With r2SCAN, we obtain for Sc4Au6CuPd (I4mm) (remark: without LO-TO splitting) a maximum zone-center phonon frequency (no LO-TO splitting) of 248 cm-1. With HSE06, we obtain for Sr$_{2}$CAs$_{2}$BrI (Cm) a computed min. direct gap of 1.862 eV. Calculations on Ti4Pt4Pb3Si (Pmm2) with r2SCAN yield an average electron effective mass of 1.53 m₀. With HSE06, we obtain for PbWO$_{5}$ (lead tungsten oxide) (Cm) (at the lattice parameters of SnWO$_{5}$) a computed min. direct gap of 3.201 eV. With HSE06, we obtain for Nb$_{2}$AlC (niobium aluminum carbide) (R3m) (remark: doubtful: it includes the strain energy of another functional's geometry) a formation energy per atom of -0.67 eV per atom. With HSE06, we obtain for ordered MgSe$_{0.5}$Te$_{0.5}$ (P3m1) (under 6 GPa pressure) a computed min. direct gap of 2.925 eV. Calculations on Ti$_{3}$WC$_{3}$N (R3m) with rev-vdW-DF2 yield an electronic DOS in a window of about ±0.2 eV centered on the Fermi energy of 0.361 states/eV per atom. With HSE06, we obtain for MgMo$_{2}$O$_{4}$ (magnesium molybdenum oxide) (Fd-3m) (remark: without LO-TO splitting) a maximum zone-center phonon frequency (no LO-TO splitting) of 765 cm-1. Calculations on PdFeOTe (P4/nmm) (at 3 GPa) with HSE06 yield a computed band gap of 0.00 eV. Calculations on ordered In$_{0.25}$Al$_{0.75}$As (Pmm2) with r2SCAN yield a lowest zone-centre optic mode frequency (negative when imaginary) of 64.83 cm-1, a ⟨ε$_{∞}$⟩ of 8.978 and an orientationally averaged refractive index in the long-wavelength limit of 2.996. Calculations on NbRuSi (niobium ruthenium silicide) (P-6m2) (under biaxial strain of +1% in the (10-10) plane) with MS1 yield an electronic DOS in a window of about ±0.2 eV centered on the Fermi energy of 0.494 states/eV per atom, an average v$_{F}$ of 5.623 10⁵ m/s, a strain energy of 3.363 meV atom⁻¹ and an average in-plane stress (σ$_{xx}$ + σ$_{yy}$)/2 (tensile > 0) of 3.821 GPa. Experimentally, NiB (Cmcm) has a volume of 8.02 Å³/atom (diffraction). Calculations on NiB (Cmcm) with PET-OMAD-S (machine-learned potential) yield a mean atomic volume of 7.8 Å³ per atom.